DFT results

InCrHf2 (P4/mmm, No. 123) (uniaxially strained by +0.8% along [100]) was studied in HSE03+SOC, where its density of states N(E) averaged over approximately EF ± 0.2 eV equals 0.407 states/eV per atom, its mean magnitude of the group velocity on the Fermi surface equals 4.026 10⁵ m/s, its strain-induced change in total energy equals 0.639 meV/atom and its uniaxial stress (tension positive) equals 1.294 GPa. cinnabar-type HgO was studied in DFT-LDA, where its V/N equals 14.3 Å³/atom. As measured, HgO (Imm2) has a volume of 16.13 Å³/atom (diffraction). δ′-NbN (+1.5% strain along [1-100], no Poisson relaxation) was studied in DFT-LDA, where its density of states N(E) averaged over approximately EF ± 0.2 eV equals 0.219 states/eV per atom, its mean magnitude of the group velocity on the Fermi surface equals 4.627 10⁵ m/s, its strain-induced change in total energy equals 4.399 meV/atom and its uniaxial stress (tension positive) equals 9.074 GPa. Within r²SCAN, Hg4Be2TeSe5 (Cm, No. 8) (-4.5% biaxial strain in (001), no Poisson relaxation) is found to have a lowest optical phonon frequency at Γ (imaginary shown as negative) of 20.34 cm⁻¹. Within r2SCAN+SOC, W3Ta8Mo (Immm) is found to have a density of states N(E) averaged over approximately EF ± 0.4 eV of 0.940 states/eV per atom. Au3AgPd4 (R-3m, No. 166) was studied in SevenNet-l3i5 (machine-learned potential), where its elastic constant C44 equals 37.00 GPa, its maximum zone-centre phonon frequency ω_max of the modelled cell equals 166.7 cm⁻¹, its mixing energy relative to PdAg and PdAu in the R-3m structure equals -14.79 meV/atom, its Poisson's ratio (Voigt–Reuss–Hill average) equals 0.377, its longitudinal sound velocity vl (polycrystalline) equals 3.791 km s⁻¹ and its vt (polycrystal) equals 1.682 km s⁻¹. Within GGA-PBEsol, SnGe7C4 (C2) is found to have a density of states N(E) averaged over approximately EF ± 0.4 eV of 0.268 states/eV per atom and a maximum zone-centre phonon frequency ω_max of the modelled cell of 662.6 cm⁻¹. NbSc2KO6 (C2/m, No. 12) was studied in GGA-PBEsol (remark: without LO-TO splitting), where its highest Γ-point phonon frequency equals 791 cm⁻¹.